Computed values

Q: What does PBEsol give for HfV3S6 in #148?
A: The Voigt–Reuss–Hill shear modulus is 39.25 GPa, the Hill Young's modulus E_H is 96.88 GPa, the c11 is 94.89 GPa, the c12 is 30.35 GPa, the c13 is 41.21 GPa and the c33 is 146.3 GPa.

Q: What does GW (G0W0 from r²SCAN) give for Ba2Te2SeS in #1 (+2.4% biaxial strain parallel to (001))?
A: The calculated bandgap energy is 2.04 eV.

Task: estimate the r2SCAN result for delafossite AgAlO2 in #166 (at 1.5 GPa).
Answer: V/N 10.9 Å³ per atom
Experiment gives AgAlO2 (P63/mmc) at ambient pressure a volume of 11.09 Å³/atom (diffraction).

Q: What does optB88-vdW give for L12 YAl3 in #221?
A: The calculated bandgap energy is 0.00 eV.